Computed values

With SOGGA, we obtain for PbGeSi [C2/m] (fixed SnGeSi cell) a density of states within about 0.2 eV of the Fermi level of 0.131 states/eV per atom.

With r2SCAN-L, we obtain for CdTa3B8 [P6/mmm] a density of states within about 0.4 eV of the Fermi level of 0.265 states/eV per atom.

Calculations on In2Te [Cmcm] with optB88-vdW yield a density of states within about 0.2 eV of the Fermi level of 0.414 states/eV per atom.

Calculations on In4Ga2Sb3As3 [P3m1] with PET-OMAD-S (machine-learned potential) yield a volume of 29.5 Å³/atom.

Calculations on WSi [Amm2] with r2SCAN yield a density of states within about 0.4 eV of the Fermi level of 0.328 states/eV per atom and a highest zone-centre vibration of the computed cell of 437.2 cm⁻¹.

With PET-OMat-S (machine-learned potential), we obtain for Y2SbSe [R-3m] a formation energy of -1.48 eV/atom.

Calculations on Cs2AgPBr6 [Fm-3m] with r2SCAN yield an electron effective mass of 0.25 m_e.

Calculations on Mg2C [Fm-3m] with HSE06 (remark: without LO-TO splitting) yield a highest zone-center phonon of 418 cm-1.

Calculations on Hg4CdSeTe4 [R3m] with r2SCAN yield a lowest optical phonon at the zone centre (negative if imaginary) of 15.39 cm⁻¹.

Calculations on ScTiN [P-6m2] with HSE06 yield a density of states within about 0.2 eV of the Fermi level of 0.242 states/eV per atom, a shear modulus (Hill average) of 96.20 GPa, a Young's modulus (Hill average) of 234.8 GPa, an elastic constant C11 of 331.5 GPa, an elastic constant C12 of 83.90 GPa and an elastic constant C13 of 38.17 GPa.

With MACE-MPA-0 (machine-learned potential), we obtain for B2 MnPd [Pm-3m] (-2.4% biaxial strain in the (001) plane) (remark: not the ground state) an energy relative to the unstrained cell of 2.588 meV/atom and a mean in-plane stress, positive in tension of -0.883 GPa.

With r2SCAN+D3(BJ), we obtain for HfPt4Se9Te [P3m1] (+2.4% isotropic strain within the (0001) plane) a lattice constant a of 3.835 Å, a lattice constant c of 26.51 Å, a density of 8.838 g/cm³, a mean distance to the nearest neighbour of 2.577 Å, a shortest distance from Te to its first shell of neighbours of 2.875 Å and a longest distance from Te to its first shell of neighbours of 2.875 Å.

Calculations on B2NP [P3m1] with PBEsol yield a hole mass (harmonic mean over directions) of 0.325 m_e.

Calculations on Ca2MgN2 [Cc] with r2SCAN yield a highest zone-centre vibration of the computed cell of 512.1 cm⁻¹ and an energy of mixing from Ca3N2 and Mg3N2 in the R-3c structure of 56.26 meV/atom.

With LDA, we obtain for CrRh2 [P63/mmc] (+1% isotropic strain within the (11-20) plane) a volume of 12.7 Å³/atom.

Calculations on MnTe [Cmc21] (uniaxial strain ε = +1.6% along [100]) with PBE0-1/3 yield a volume of 32.8 Å³/atom. When unstrained MnTe (P63/mmc) is measured, the volume is 24.89 Å³/atom (diffraction).

Calculations on Nb2VZn [P4/mmm] with AM05 yield a calculated band gap of 0.00 eV.

Calculations on MgPb2SnS4 [P2/m] with HSE06 yield a calculated band gap of 0.19 eV.

Calculations on Cu3In2 [P-3m1] (on the lattice of Ag3In2) with HSE06 yield a calculated band gap of 0.00 eV.

Calculations on Mg2Si2P3As [C2] with r2SCAN yield an electron effective mass of 0.35 m_e.

With SevenNet-l3i5 (machine-learned potential), we obtain for Hf4CB3 [Pm-3m] a formation energy of -0.57 eV/atom.

Calculations on zinc-blende ZnSe [F-43m] with r2SCAN yield a mean lattice thermal conductivity at 300 K of 18.95 W/(m K) and a mean lattice thermal conductivity at 300 K with a single isotope of each element of 20.11 W/(m K). Experiment gives it a thermal conductivity of 0.19 W/(cm K) (298 K).

Calculations on ZrTaSi [P4/nmm] with optB88-vdW yield a density of states within about 0.4 eV of the Fermi level of 0.433 states/eV per atom.

With rSCAN, we obtain for AlB2P2As [Imm2] an electron effective mass of 0.32 m_e.